Calculated properties

Within rSCAN, Pd3Ag3Sn2 in Pmm2 is found to have a near-Fermi-level density of states (DOS, window half-width ≈ 0.2 eV) of 0.373 states/eV per atom.
Within PET-OMat-S (machine-learned potential), HfVO4 in P21/c is found to have a lowest optical phonon frequency at Γ (imaginary shown as negative) of -28.25 1/cm.
Within r2SCAN, WC-type tantalum(III) nitride is found to have an average volume per atom of 10.8 Å3/atom. In the lab, it shows a volume of 10.78 Å³/atom (diffraction).
Within PET-OMat-S (machine-learned potential), a sheet of Pb2SSe (-2% uniaxial strain in its plane, at right angles to a shortest lattice vector) (remark: without LO-TO splitting) is found to have a highest Γ-point phonon frequency of 236 1/cm.
Ga$_3$PAs$_2$ in P3m1 was studied in HSE06@PBE, where its calculated bandgap equals 1.62 eV.
Within PBE+U, MnTl$_6$O$_4$ in P6$_3$mc is found to have a highest spin moment of any atom of 4.510 μB.
ordered AgGa$_{0.5}$Al$_{0.5}$S$_2$ in Ama2 was studied in r2SCAN+rVV10, where its electron effective mass m* equals 0.23 mₑ.
Within PET-OMat-S (machine-learned potential), Mo$_4$CrZrN$_6$ in P3m1 (remark: without LO-TO splitting) is found to have a highest Γ-point phonon frequency of 580 1/cm.
Within r2SCAN, TaSi$_3$C$_4$ in P3m1 is found to have a formation energy per atom of -0.21 eV/atom.
Within GFN1-xTB (tight binding), ordered Mo$_{0.5}$W$_{0.5}$S$_2$ in P$\bar{6}$m2 (biaxially strained by +1% in the (0001) plane) (remark: doubtful: it relaxed to a cell whose proportions differ from the given one's by over 8%) is found to have an average volume per atom of 17.6 Å3/atom.
SnGeSi in C2/m (biaxially strained by -0.5% in the (001) plane) was studied in PBEsol, where its longest center-to-vertex distance in the Si coordination polyhedron equals 2.585 Å and its out-of-plane strain normal to (001) equals 0.380 %.
Ru$_2$Ni in P$\bar{3}$m1 was studied in PBEsol, where its lowest optical phonon frequency at Γ (imaginary shown as negative) equals 109.2 1/cm.
Within HSE06, HfSi2O6 in C222 is found to have a calculated minimum direct band gap of 6.965 eV.
Within MACE-MPA-0 (machine-learned potential), Ni3CuAl2 in P-6m2 is found to have an average volume per atom of 11.9 Å3/atom.
Within r2SCAN+D3(BJ), ordered In$_{0.75}$Ga$_{0.25}$Se in P3m1 is found to have a Hill shear modulus of 16.11 GPa, a VRH Young's modulus of 40.47 GPa, a C$_{11}$ of 76.29 GPa, a C$_{12}$ of 24.57 GPa and a C$_{13}$ of 11.07 GPa.
In$_3$SrNaP$_4$ in P$\bar{4}$3m was studied in PBE+D4, where its calculated minimum direct band gap equals 0.336 eV.